Computed values

4H-carborundum, neutral C on the Si site (site 1 of 2), 32 atoms per supercell by PBE0 -> calculated widest band gap in the vicinity of the Fermi level 3.735 eV, calculated E_LUMO − E_HOMO 3.735 eV [lab value: undoped SiC (4H, P63mc): band gap 3.26 eV (indirect)]
orthorhombic SnSi3O8 (space group Immm), Ga substitutional on Si (6-fold site), 1 in every 12 substituted by DFT (PBE) -> calculated widest band gap in the vicinity of the Fermi level 3.158 eV, calculated E_LUMO − E_HOMO 0.000 eV
orthorhombic barium silicide (space group Pnma) by r2SCAN meta-GGA -> calculated widest band gap in the vicinity of the Fermi level 0.975 eV, calculated E_LUMO − E_HOMO 0.975 eV [lab value: band gap 1.3 eV (orthorhombic, BaSi2 type, 300 K, indirect; one of two listed values)]
GaAl2N3 (space group P63mc), C substituting for N (next to 1 Al and 3 Ga), 16.7% C by DFT (PBE) -> calculated widest band gap in the vicinity of the Fermi level 1.438 eV, calculated E_LUMO − E_HOMO 0.000 eV [lab value: GaAl2N3 (alloy, P63mc): band gap 4.87 eV (film, optical transmittance and reflectance)]
GeSi3O8 (space group Cmmm), neutral Si vacancy (site 1 of 2), 24-atom cell by DFT (PBEsol) (remark: doubtful: the moment doesn't fit the electron count, so bands are partly filled on this k-mesh) -> calculated widest band gap in the vicinity of the Fermi level 3.206 eV, calculated E_LUMO − E_HOMO 0.000 eV
PbSb2O3S3 (space group Cm), neutral O vacancy (site 1 of 2), 27-atom cell by r2SCAN meta-GGA -> calculated widest band gap in the vicinity of the Fermi level 1.153 eV, calculated E_LUMO − E_HOMO 1.153 eV
orthorhombic WMo3S6Se2 (space group Pmm2), Bi substitutional on Se, 1 in every 4 substituted by DFT-LDA -> calculated widest band gap in the vicinity of the Fermi level 0.694 eV, calculated E_LUMO − E_HOMO 0.000 eV
monoclinic La2Ti2SiO9 (space group C2/m), Y substitutional on La (7-fold site), 1 in every 4 substituted by PBEsol0 -> calculated widest band gap in the vicinity of the Fermi level 4.943 eV, calculated E_LUMO − E_HOMO 4.943 eV
triclinic Sr3P4 (space group P1) by DFT-LDA -> calculated widest band gap in the vicinity of the Fermi level 0.840 eV, calculated E_LUMO − E_HOMO 0.840 eV
orthorhombic ruthenium diselenide (space group Pnnm) by HSE03 -> calculated widest band gap in the vicinity of the Fermi level 1.163 eV, calculated E_LUMO − E_HOMO 1.163 eV [lab value: RuSe2 (pyrite, Pa-3): optical gap 1.0 eV (polycrystal)]
Hf2Sn2Se3S5 (space group P1), P substituting for S (site 1 of 5), 1 in 10 by PBE+D3(BJ) -> calculated widest band gap in the vicinity of the Fermi level 0.339 eV, calculated E_LUMO − E_HOMO 0.000 eV
tetragonal calcium monosulfide (space group I4/mmm), neutral S vacancy, 32-atom supercell at -1.5% (001) epitaxial strain by DFT (PBEsol) -> calculated widest band gap in the vicinity of the Fermi level 2.057 eV, calculated E_LUMO − E_HOMO 0.155 eV [lab value: undoped CaS (Fm-3m): band gap 4.41 eV]
tetragonal caesium bromide (space group I4/mmm), neutral Br interstitial, 32-atom supercell at -1.5% (001) epitaxial strain by HSE06 hybrid DFT -> calculated widest band gap in the vicinity of the Fermi level 4.143 eV, calculated E_LUMO − E_HOMO 0.777 eV, total spin magnetic moment of the cell 1 μ_B, largest atomic spin magnetic moment 0.414 μ_B [lab value: undoped CsBr (CsCl type, Pm-3m): band gap 7.3 eV (mostly low-temperature values)]
cristobalite-type boron orthophosphate (space group I-4), neutral P vacancy, 48 atoms per supercell by PBE+D3(BJ) -> calculated widest band gap in the vicinity of the Fermi level 5.115 eV, calculated E_LUMO − E_HOMO 0.568 eV
trigonal ThHf2O6 (space group P-31m) by DFT (PBEsol) -> calculated widest band gap in the vicinity of the Fermi level 4.514 eV, calculated E_LUMO − E_HOMO 4.514 eV
Cd4Se2STe (space group Pmm2), P substituting for Se, 25% P by PBE+D4 -> calculated widest band gap in the vicinity of the Fermi level 0.431 eV, calculated E_LUMO − E_HOMO 0.000 eV
hexagonal In2GaAlO6 (space group P-6m2), neutral Ga on the In site, 30 atoms per supercell by HSE06@PBE -> calculated widest band gap in the vicinity of the Fermi level 3.390 eV, calculated E_LUMO − E_HOMO 3.390 eV
monoclinic La5LuO9 (space group Cm), N substitutional on O (site 2 of 9), 5.56% N doping by HSE06@PBE -> calculated widest band gap in the vicinity of the Fermi level 2.774 eV, calculated E_LUMO − E_HOMO 1.859 eV, total spin magnetic moment of the cell 1 μ_B, largest atomic spin magnetic moment 0.251 μ_B
Ge2Si (space group Pm), neutral O interstitial, 24-atom cell by HSE03 -> calculated widest band gap in the vicinity of the Fermi level 0.759 eV, calculated E_LUMO − E_HOMO 0.759 eV
trigonal In5GaN6 (space group P3m1), Ti substitutional on In (site 2 of 5), 1 in every 15 substituted by r2SCAN meta-GGA -> calculated widest band gap in the vicinity of the Fermi level 0.354 eV, calculated E_LUMO − E_HOMO 0.000 eV
pyrite-type CdS2, Cl substitutional on S, 12.5% Cl doping by DFT (PBE) (remark: doubtful: the moment doesn't fit the electron count, so bands are partly filled on this k-mesh) -> calculated widest band gap in the vicinity of the Fermi level 1.384 eV, calculated E_LUMO − E_HOMO 0.000 eV
YInN2 (space group R-3m) by HSE06@PBE -> calculated widest band gap in the vicinity of the Fermi level 2.774 eV, calculated E_LUMO − E_HOMO 2.774 eV
hexagonal yttrium sesquioxide (space group P-3m1), N substitutional on O (6-fold site), 11.1% N doping by HSE06 hybrid DFT -> calculated widest band gap in the vicinity of the Fermi level 2.428 eV, calculated E_LUMO − E_HOMO 1.752 eV, total spin magnetic moment of the cell 1 μ_B, largest atomic spin magnetic moment 0.553 μ_B [lab value: undoped Y2O3 (Ia-3): band gap 5.6 eV (approximate)]
trigonal SnSi5C6 (space group P3m1) by revPBE+D3(BJ) -> calculated widest band gap in the vicinity of the Fermi level 0.989 eV, calculated E_LUMO − E_HOMO 0.989 eV